Computed values

[r2SCAN] Ag2P3O9 [#193]: cell volume per atom = 13.2 Å³ per atom
[r²SCANh] Ga4SiO8 [#12]: cell volume per atom = 10.4 Å³ per atom
[r2SCAN] Mo3Ti [#71]: cell volume per atom = 15.6 Å³ per atom
[r²SCAN+D4] Hf3Se5 [P31m]: cell volume per atom = 27.7 Å³ per atom
[r2SCAN] Nb2Ba2O7 [#2], treated as non-magnetic: cell volume per atom = 19.3 Å³ per atom
[r²SCAN+rVV10] spinel MgEr2Se4: cell volume per atom = 27.1 Å³ per atom
[r2SCAN] Ni7GeAs2 [#139]: cell volume per atom = 12.3 Å³ per atom
[r2SCAN] rocksalt ThGe: cell volume per atom = 28.3 Å³ per atom [observed: volume = 27.45 Å³/atom (diffraction)]
[r2SCAN] Mo7FeCu16O32 [#1]: cell volume per atom = 12.9 Å³ per atom
[r²SCAN0] Ba7Sr8MgO16 [C2/m], no spin: cell volume per atom = 18.4 Å³ per atom
[MS2] Li5Sr2Pd5 [Pmmm]: cell volume per atom = 17.8 Å³ per atom
[r2SCAN] 6H-perovskite Ru2YBa3O9: cell volume per atom = 14.6 Å³ per atom